- Mg8Si8SeO23 (Pm): LAK (remark: doubtful: the cells may differ in a second way, such as a distortion that only some of them made, so their differences needn't come from the stated change) theoretical widest DOS gap near the Fermi level EF 4.968 eV
- GaB3P4 (Amm2): PBEsol bulk elastic modulus 125 GPa
- Ba2Mg3In4Al (C222), Zn_Mg defect (4-fold site), 1 out of 9: vdW-DF-C09 electronic density of states near the Fermi level (within about 0.4 eV) 0.449 states/eV per atom
- Ca3Mg2Al7(100) surface (C2/m), film thickness 13.8 Å: PBEsol mean nearest-neighbour distance 2.888 Å, height difference between the highest and lowest nuclei in the film 12.70 Å, shortest nearest-neighbor distance 2.758 Å
- Cd4MnS4Se (I-4): r2SCAN volume per atom 25.2 Å³/atom
- Sc3Zn4Si2(10-10) surface (P-62m), film thickness 22.2 Å: r2SCAN electronic density of states near the Fermi level (within about 0.2 eV) 0.339 states/eV per atom
- Na4MgSi2Se6 (C2), Sb_Si defect, 1 out of 4: r2SCAN length of lattice vector a 7.683 Å, unit cell dimension b 12.14 Å, lattice parameter c 7.093 Å, average distance from the dopant site to its 4 nearest neighbors 2.628 Å, ΔV/V (per-atom volumes) 3.341 %
- GaAl2N3(10-10) surface (P31m), film thickness 14.1 Å: sX-LDA theoretical energy gap 3.51 eV; vs measured: GaAl2N3 (alloy, P63mc): band gap 4.87 eV (film, optical transmittance and reflectance)
- fergusonite lanthanum orthoniobate, Re_Nb defect, 1 out of 4: DD-RSH-CAM theoretical widest DOS gap near the Fermi level EF 3.778 eV, theoretical E_gap (HOMO-LUMO) 3.778 eV, net μ_spin per cell 2 μ_B, highest spin moment of any atom 1.652 μ_B; vs measured: undoped LaNbO4 (monoclinic fergusonite, C2/c): band gap 4.35 eV (powder, UV-vis diffuse reflectance)
- InMn2GaO6 (R3), Ge_Ga defect, 1 out of 4: r2SCAN+rVV10 net μ_spin per cell 33 μ_B, highest spin moment of any atom 4.123 μ_B
- Cs4BeP2 (R-3m): PET-MAD-S 1.6 (machine-learned potential) polycrystalline shear modulus in the Voigt-Reuss-Hill approximation 4.20 GPa, E_Hill 11.55 GPa, single-crystal elastic constant C11 20.86 GPa, single-crystal elastic constant C12 14.44 GPa, single-crystal elastic constant C13 9.62 GPa, single-crystal elastic constant C33 28.83 GPa
- Ba2Sr7 (P-3m1): HISS electronic density of states near the Fermi level (within about 0.4 eV) 1.296 states/eV per atom